DFT results

[vdW-DF] trigonal AlBN₂ in P3m1, trigonal: volume per atom = 8.5 Å^3/atom
[LDA] t-tellurium, at 4.5 GPa: lowest zone-center optical phonon frequency (negative if imaginary) = 79.27 cm⁻¹
[r2SCAN] IrCo2 in P-3m1, +2.4% uniaxial strain along [0001], other dimensions held (remark: not the ground state): D(E) averaged from about 0.2 eV below to about 0.2 eV above EF = 1.012 states/eV per atom, mean Fermi speed = 3.666 10⁵ m/s, spin polarization near EF = -60.65 %, maximum atom-resolved spin moment = 2.053 Bohr magnetons
[PBEsol] ordered SnCdPI₀.₅Br₀.₅, sheet: avg. NN distance rNN = 2.725 Å, distance between the outermost atomic planes = 9.163 Å, lattice parameter a = 4.089 Å, b = 4.504 Å, average Cd-site bond length (3 nearest neighbors) = 2.615 Å
[PBE] cubic Cs₂PbF₆ in Fm3̄m, cubic: lowest zone-center optical phonon frequency (negative if imaginary) = -26.47 cm⁻¹, ⟨ε∞⟩ = 2.138, mean long-wavelength refractive index = 1.462, birefringence (ne − no) = 0.000
[CHGNet 0.3.0 (machine-learned potential)] hexagonal LaRu₃Si₂ in P6/mmm, hexagonal, at 4 GPa (remark: without LO-TO splitting): highest optical phonon frequency at Γ = 349 cm⁻¹
[rigid-ion Morse (force field)] tetragonal perovskite barium titanate, +2% biaxial strain in the (001) plane (remark: doubtful): strain energy per atom = 6.226 meV/atom, half-trace of the in-plane stress tensor (compression negative) = 3.798 GPa
[GW (G0W0@LDA)] trigonal MoSSe in P3̄m1, trigonal (remark: doubtful): calculated Eg^dir = 3.648 eV
[r2SCAN+rVV10] rhombohedral Sb₂STe₂ in R3m, rhombohedral, at 6 GPa (remark: without LO-TO splitting): highest optical phonon frequency at Γ = 230 cm⁻¹
[PBEsol] A-type yttrium oxide: bulk modulus B = 151 GPa; vs experiment: Y2O3 (C-type cubic bixbyite, Ia-3): bulk modulus 147 GPa (powder, high-pressure XRD)
[PBE] tetragonal tin dioxide in I4₁/amd, tetragonal, on the lattice of TiO2: ⟨ε∞⟩ = 3.601, mean long-wavelength refractive index = 1.898, birefringence (ne − no) = 0.026; vs experiment: unstrained SnO2 (cassiterite (tetragonal), P42/mnm): size of the birefringence 0.096; unstrained SnO2 (rutile, P42/mnm): electronic permittivity 4 (directional average), refractive index 2.006
[PBE] CaLa2Hf in P-3m1: ρ = 6.159 g/cm3, avg. NN distance rNN = 3.418 Å, lattice parameter a = 3.557 Å, lattice constant c = 12.21 Å, average Hf-site bond length (12 nearest neighbors) = 3.464 Å
[PBE] rhombohedral ordered AlP₀.₅As₀.₅ in R3m, rhombohedral, +2.25% biaxial strain in the (11-20) plane: strain energy per atom = 10.84 meV/atom, half-trace of the in-plane stress tensor (compression negative) = 3.394 GPa
[PBEsol] trigonal Hg₆SSe₂Te₃ in P3m1, trigonal: bulk modulus B = 46 GPa
[PBE] orthorhombic LaMnCo in Imma, orthorhombic: volume per atom = 17.4 Å^3/atom
[PBEsol] hexagonal Mo₂NbN₃ in P6̄, hexagonal, -0.75% uniaxial strain along [0001]: D(E) averaged from about 0.2 eV below to about 0.2 eV above EF = 0.783 states/eV per atom, strain energy per atom = 0.999 meV/atom, applied uniaxial stress (σ > 0 for tension) = -3.462 GPa